DFT results

Al₃InPAs₃ (#38), neutral P antisite on the Al site (P_Al) (next to 4 As), 32-atom host supercell, chemical potentials taken from the elemental phases; LDA (remark: doubtful: it includes the strain energy of another functional's geometry); formation energy E_f: 2.70 eV
wurtzite MgS(10-10) surface (#186), 10.5 Å thick film; HSE06@PBE; calculated VBM–CBM gap: 4.29 eV
BaTiO3 (Pmm2), under -3% of biaxial strain in the (100) plane; SCAN; calculated maximum bandgap in the neighbourhood of the Fermi energy: 2.199 eV; calculated ε(lowest unoccupied) − ε(highest occupied): 2.199 eV; vs measured: BaTiO3 (perovskite): band gap = 3.2 eV (approximate, undoped)
Ti3S5Se (P3m1); PBE+D2; N(E) within ~0.4 eV of EF: 0.237 states/eV per atom
Hf₃TiSe₈ (#12); AM05 (remark: doubtful: it includes the strain energy of another functional's geometry); formation energy per atom: -1.25 eV/atom
VTeSe (P3m1), sheet, 2 layers; LDA; N(E) within ~0.2 eV of EF: 0.805 states/eV per atom; spin polarisation of the electronic states near the Fermi level: -3.51 %; largest local magnetic moment (spin contribution): 0.537 μ_B
GeSnO4 (Cmmm), (010) surface, 9.8 Å film; PBEsol; surface formation energy: 1.19 J m⁻²
Ga2AlN3 (P3m1), (11-20) surface, 7.9 Å film; PBE0@PBE; calculated lowest direct band-gap energy E_dir: 3.780 eV; vs measured: Ga2AlN3 (alloy, P63mc): band gap = 4.09 eV (film, photoluminescence peak)
GeSi3O8 (P2/m), neutral Si vacancy (site 2 of 2), 48-atom cell, from the pure elements; r²SCAN (remark: doubtful: it includes the strain energy of another functional's geometry); formation energy E_f: 15.26 eV
karrooite (MgTi₂O₅) (#63), (001) surface plane, 15.2 Å thick film; AM05; electron affinity (EA): 3.83 eV
CrFe₂(10-10) surface (#164), 3.4 Å thick film; PET-OMat-S (machine-learned potential); surface formation energy: 2.78 J m⁻²
thortveitite (Sc₂Si₂O₇) (#12), Sb substitutional on Si (Sb_Si), 1 in every 6 substituted; PBEsol (remark: doubtful: it includes the strain energy of another functional's geometry); substitution energy: 7.03 eV
FeB-type TiSi (Pnma), Sn substituting for Si, 1 in 16; PBEsol; unit-cell edge length a: 6.498 Å; lattice constant b: 3.653 Å; lattice parameter c: 4.997 Å; average distance from the dopant site to its 9 nearest neighbors: 2.684 Å; relative change in volume per atom: 2.234 %
In₂NP (#160), S substitutional on N (S_N), 1 in every 7 substituted; r²SCAN; N(E) within ~0.4 eV of EF: 0.076 states/eV per atom
HgB₂CSi (#31); PBEsol; formation energy per atom: 0.43 eV/atom
TaNb (#221); PBE; volume: 18.2 Å³ per atom
4H-SnS₂; SCAN; calculated lowest direct band-gap energy E_dir: 1.707 eV; vs measured: SnS2 (CdI2 type, P-3m1): smallest direct gap = 2.88 eV (single crystal, forbidden direct transitions, optical absorption)
TlI (#63), sheet, 1 ML; r²SCAN+rVV10; nearest-neighbor distance averaged over all atoms: 3.278 Å; separation of the outermost nuclei along the surface normal: 3.529 Å; unit-cell edge length a: 4.909 Å
tetradymite-type Sb₂SeTe₂, sheet, 2-layer; PET-OMat-S+D3(BJ) (machine-learned potential); cleavage energy: 0.39 J m⁻²
K₂SnGeSb₂ (#156), Bi substitutional on Sn (Bi_Sn) (site 1 of 2), 1 in every 8 substituted; LDA (remark: doubtful); net spin magnetisation per cell: 0.356 μ_B; largest local magnetic moment (spin contribution): 0.059 μ_B
vulcanite (CuTe) (Pmmn); PBE+D3(BJ); unit-cell edge length a: 3.139 Å; lattice constant b: 3.991 Å; lattice parameter c: 6.798 Å; crystallographic density Dx: 7.453 g/cm^3; nearest-neighbor distance averaged over all atoms: 2.589 Å; average layer-to-layer distance: 6.798 Å; vs measured: a = 3.154, b = 4.093, c = 6.962 Å (vulcanite, orthorhombic Pmmn, on the paper's own axes), density = 7.09 g/cm³ (orthorhombic, 298 K)
ZrSiC₂(11-20) surface (#186), 8.4 Å thick film; PBEsol; surface formation energy: 1.41 J m⁻²
Pb₂SnS₂Se(11-20) surface (#156), 6.4 Å thick film; WC; electron affinity (EA): 3.77 eV
SnIrO₄ (#109); PBEsol (remark: doubtful); N(E) within ~0.4 eV of EF: 0.409 states/eV per atom